DFT results

formula; space group; system; method; work function φ [eV]; expt.
rhombohedral Pt3Ni intermetallic; No. 166; (11-20) surface plane, film thickness 8.2 Å; HSE03; 4.84; -
rhombohedral CaScSe2 (calcium scandium selenide); No. 166; (10-10) surface plane, film thickness 6.8 Å; DFT-LDA; 3.75; -
1T-tantalum disulfide; No. 164; nanosheet, 5-layer slab; r2SCAN meta-GGA; 5.11; TaS2 (P-3m1): work function = 5.2 eV
tetragonal Ta5Rh4Pd intermetallic; No. 123; (101) surface plane, film thickness 5.6 Å; r2SCAN+SOC; 4.24; -
HfTa2Al2 intermetallic; -; (100)-oriented slab, slab thickness of about 11 Å, indexed in the ordered cell, Al atoms nearest the surface replaced with Mg; r2SCAN meta-GGA; 3.83; -
tetragonal MnNiCu2 intermetallic; No. 119; (100) surface plane, film thickness 3.6 Å; r2SCAN meta-GGA; 4.28; -
rhombohedral Sc2BiSe (scandium bismuth selenide); No. 166; (10-10) surface plane, film thickness 6.9 Å; vdW-DF3-opt1; 4.16; -
V2S; P4/nmm; sheet, 1 layer; r2SCAN+D3(BJ); 4.34; -
WNi8; I4/mmm; (001) surface, 3.5 Å film; WC; 4.62; -
orthorhombic ZnP2 (zinc diphosphide); No. 33; (010) surface plane, film thickness 7.6 Å; DFT-LDA; 5.23; -
LaAgPb intermetallic; -; (11-20)-oriented slab, thickness ≈ 7 Å; DFT (PBEsol); 3.81; -
orthorhombic BiSb3Te6; No. 44; (100) surface plane, film thickness 8.7 Å; AM05; 4.33; -